ordered MnS0.25Se0.5Te0.25 [Pmm2], under 2 GPa pressure | r2SCAN | magnetic moment per atom: 2.50 μB/atom
La3FeGaS7 [P63], spins alternating (0001) planes | PBEsol | magnetic moment per atom: 0.00 μB/atom
Co4Mn2GeSb [P4/mmm] | PBEsol | magnetic moment per atom: 1.37 μB/atom
KRuO3 [P21/c], +0.5% biaxial strain in the (001) plane | PBEsol (remark: doubtful: the cell isn't fully relaxed) | magnetic moment per atom: 0.05 μB/atom
ZnCo3Ca2 [R-3m] | r2SCAN | magnetic moment per atom: 0.58 μB/atom
VTe2 [P-6m2], ferromagnetic configuration | optPBE-vdW | magnetic moment per atom: 0.33 μB/atom
Ni4Rh [I4/mmm], +1% (001) biaxial strain | rVV10 | magnetic moment per atom: 0.69 μB/atom
ZrNiCoSi2 [F222], in the unit cell of CoPdZrSi2 | HSE06 | magnetic moment per atom: 0.33 μB/atom
PbFe2Ca3O9 [P-3m1] | r2SCAN | magnetic moment per atom: 0.41 μB/atom
Al5Co4W [P4/mmm] | PBEsol | magnetic moment per atom: 0.04 μB/atom
CoCeSb2 [P4/nmm], -1.6% (110) biaxial strain | PBEsol | magnetic moment per atom: 0.21 μB/atom
CaMnSb2 [P4/nmm], +3% biaxial strain in the (001) plane | HSE06 | magnetic moment per atom: 0.00 μB/atom
HfCrF6 [I4/mmm], AFM stacking of FM (001) layers | HSE06 | magnetic moment per atom: 0.00 μB/atom
CoMo7 [Im-3m] | r2SCAN-L | magnetic moment per atom: 0.29 μB/atom
VCaRbI2Cl4 [C2], AFM stacking of FM (001) layers | WC | magnetic moment per atom: 0.00 μB/atom
IrCe2Ge [P2_1/m], in the unit cell of La2IrGe | rMS-RPBEl | magnetic moment per atom: 0.30 μB/atom
Ag4Cr [P-1] | r2SCAN | magnetic moment per atom: 0.00 μB/atom
H4FeO2Cl2 [C2/m], -1.5% uniaxial strain along [001] | B3LYP | magnetic moment per atom: 0.44 μB/atom; vs lab value: unstrained H4FeO2Cl2 (C2/m): saturation moment per atom = 0.4722 μB (in a saturating field, 4 K, static-field magnetization)
MnGe [P2_13], -1% (111) biaxial strain | PBEsol | magnetic moment per atom: 0.90 μB/atom; vs lab value: unstrained MnGe (B20, P213): saturation moment per atom = 0.95 μB (in a saturating field, 5 K, approximate; field-induced technical saturation above about 13 T, helimagnet, magnetization curves)
Zn6Fe [Fm-3m], ferromagnetic configuration | LDA | magnetic moment per atom: 0.14 μB/atom
Ni2PtCoRu2 [P4mm], in the unit cell of Fe2CoPtNi2 | PBEsol | magnetic moment per atom: 0.16 μB/atom
Ta3Hf2Cr3C8 [P2/m], +3% uniaxial deformation along [001] | HISS | magnetic moment per atom: 0.50 μB/atom
Hf2WTiO8 [C222] | LAK | magnetic moment per atom: 0.17 μB/atom
Fe5Ir [Cmmm] | PBEsol | magnetic moment per atom: 2.16 μB/atom
Co6IrCu2Ru6 [Cm], +1.6% uniaxial deformation along [001] | HSE06 (remark: not the ground state) | magnetic moment per atom: 1.43 μB/atom
MoSbF6 [P-3] | r2SCANh (remark: not the ground state; doubtful: the cells may be in different spin or electronic states, so their differences needn't come from the stated change) | magnetic moment per atom: 0.29 μB/atom
Mn3Co5Pt2 [P3m1] | PBEsol (remark: doubtful: the run may have ended in a false, metastable or unconverged electronic or spin state) | magnetic moment per atom: 0.31 μB/atom
IrLi4O4 [I4/m] | PBEsol+SOC (remark: not the ground state) | magnetic moment per atom: 0.29 μB/atom
MnGe7SeTe7 [Cm] | r2SCAN | magnetic moment per atom: 0.31 μB/atom
H4MnO2F2 [C2/m] | HSE06 | magnetic moment per atom: 0.56 μB/atom
GaCoMnTi [F-43m], -1.6% (001) biaxial strain | AM05 | magnetic moment per atom: 0.23 μB/atom
Mn2Ge [P6_3/mmc] | mBEEF | magnetic moment per atom: 2.13 μB/atom